compound & space group & case & functional & remark & result & measured \\
\hline
Ba2CuOsO6 & #87 & - & r2SCAN & - & mass density 7.74 g/cc; energy above the convex hull of competing phases 13 meV atom⁻¹; cohesive energy 5.23 eV per atom; total DOS at the Fermi energy 0.63 per eV per atom & - \\
Ca2P2S6 & #14 & - & r2SCAN & - & B0 37 GPa & - \\
K3O(NO2) & I4cm & - & r2SCAN & - & formation energy -1.07 eV per atom & - \\
(0 0 1)-oriented FeSbO3 surface & #62 & - & r²SCAN+U & - & ionisation energy 5.51 eV & - \\
Cr3B4 & Immm & - & PBEsol & - & magnetic moment 0.00 μB per atom & - \\
Li6AgCd2 & #166 & - & r2SCAN & - & formation energy -0.18 eV per atom & - \\
beta-yttrium pyrosilicate & #12 & - & r²SCAN+rVV10 & - & volume 12.9 Å³ per atom & volume = 12.91 Å³/atom (100 K, diffraction) \\
(1 1 1)-oriented Fe3Sn7 surface & #229 & - & r2SCAN & - & workfunction 4.23 eV & - \\
Fe4GaAl3 & Pmmm & (112) surface & r2SCAN & - & workfunction 4.72 eV & - \\
Ba2Pd3Si5 & #72 & - & r2SCAN & - & formation energy -0.58 eV per atom & - \\
NiMnIn2O6 & #14 & - & HSE06 fit to orders, Monte Carlo & - & Curie point from an HSE06 fit to magnetic orderings 74 K & - \\
wurtzite AlN & P63mc & (11-20) surface & r2SCAN & - & surface energy per unit area 2.51 J/m² & - \\
AlSiCN & P3m1 & - & r²SCAN+rVV10 & - & magnetic moment 0.00 μB per atom & - \\
TiGe & #62 & - & r2SCAN & - & volume 15.9 Å³ per atom & - \\
Na10O3Cl4 & #139 & - & r2SCAN & - & mass density 2.21 g/cc; energy above the convex hull of competing phases 11 meV atom⁻¹; cohesive energy 3.13 eV per atom & - \\
VNiGa & #194 & - & PBEsol & - & formation energy -0.32 eV per atom & - \\
Sr3CaRhO6 & R-3c & - & r2SCAN & - & formation energy -2.59 eV per atom & - \\
La3Ni2Cu3 & Cmcm & - & r2SCAN & - & elastic shear modulus 16 GPa; Young's modulus E 44 GPa & - \\
CuMg2GaS4 & I-42m & - & r²SCAN+rVV10 & - & computed bandgap energy 2.07 eV & - \\
(01-13)-oriented Mn4Fe2Ga3 surface & #164 & - & r2SCAN & - & workfunction 4.54 eV & - \\
Ba2MnO4 & #62 & - & r2SCAN & - & magnetic moment 0.00 μB per atom & - \\
In4AsP3 & #38 & - & r²SCAN+rVV10 & - & formation energy -0.35 eV per atom & - \\
(11-20)-oriented (H3O)I surface & #160 & - & r²SCAN+rVV10 & - & surface energy per unit area 0.17 J/m² & - \\
(0001)-oriented Fe6Zn surface & #166 & - & r2SCAN & - & surface energy per unit area 2.23 J/m² & - \\
Zr6CoBi2 & #189 & - & r2SCAN & - & mass density 8.57 g/cc; energy above the convex hull of competing phases -42 meV atom⁻¹; cohesive energy 5.22 eV per atom; total DOS at the Fermi energy 0.66 per eV per atom & - \\
MgZr2Ag & #99 & - & r2SCAN & - & formation energy -0.10 eV per atom & - \\
CuMgInTe3 & I-42d & - & HSE06 & - & computed minimum vertical gap between the valence and conduction bands 1.49 eV; computed Eg^SOC 1.25 eV & - \\
Co7Si & #225 & - & r2SCAN & - & mass density 8.46 g/cc; energy above the convex hull of competing phases 53 meV atom⁻¹; cohesive energy 4.79 eV per atom; total DOS at the Fermi energy 0.54 per eV per atom & - \\
Li3V2Sb4 & P63/mmc & - & PBEsol & - & elastic shear modulus 50 GPa; Young's modulus E 124 GPa & - \\
Bi2MoO6 & Cmce & (131) surface & r2SCAN & perhaps lowered by a distortion & surface energy per unit area 0.52 J/m² & - \\
palmierite-type strontium orthovanadate & - & - & r²SCAN+rVV10 & - & magnetic moment 0.00 μB per atom & - \\
Rb2CrSe3 & #15 & - & r2SCAN & - & formation energy -1.05 eV per atom & - \\